Calculated properties

formula & space group & system & theory & remark & calculated band gap [eV] & measured \\
\hline
PdAuBi$_2$ intermetallic & P-3m1 & at 2 GPa & WC & - & 0.00 & - \\
Ba2LaRuO6 & R-3 & - & HSE06 & - & 2.24 & - \\
Zr$_2$N$_2$O & I4/mmm & +2% biaxial strain in the (100) plane & HSE06 & - & 2.88 & - \\
W4Se5Te3 & P3m1 & -1% biaxial strain in the (0001) plane & r2SCAN+D3(BJ) & - & 0.25 & - \\
NiCu$_3$Ru$_5$ intermetallic & Imm2 & +1% biaxial strain in the (001) plane & r2SCAN & - & 0.00 & - \\
barium bismuth iodide Ba$_4$BiI$_5$ & Immm & +3.38% shear strain between [010] and [001] & evGW@r2SCAN & - & 2.79 & - \\
SiS$_2$ & C222$_1$ & - & HSE06 & - & 3.72 & - \\
MgNi$_2$Ga intermetallic & Pm-3m & - & optB86b-vdW & - & 0.00 & - \\
titanium selenide TiSe$_2$ & R-3m & at 4 GPa & HSE06+D3(BJ) & - & 0.00 & TiSe2 (P-3m1) at ambient pressure: band gap 0.07 eV \\
yttrium silver selenide YAgSe$_2$ & C2/m & - & TPSSh & - & 2.44 & - \\
C$_{12}$Cl$_8$N$_4$S$_2$ & C2/m & - & SOGGA & doubtful: the gap is so narrow that the bands may be crossed or inverted & 0.09 & - \\
sodium lithium tantalum oxide NaLiTa$_2$O$_6$ & R3 & R3 order with 23% unlike pairs & GW (G0W0 from r2SCAN) & - & 4.56 & - \\
lanthanum silver oxide LaAg$_3$O$_4$ & Pm-3n & - & HSE12s & - & 0.00 & - \\
TaNbPt2Se6Te2 & P3m1 & - & HSE06 & - & 0.00 & - \\
ScNi$_3$Ga$_2$ intermetallic & P6$_3$/mmc & -2% uniaxial strain along [0001] & HISS+SOC & - & 0.00 & - \\
silver cadmium tin telluride Ag$_2$CdSnTe$_4$ & I-42m & +2% uniaxial strain along [001], other dimensions held & LDA & - & 0.00 & - \\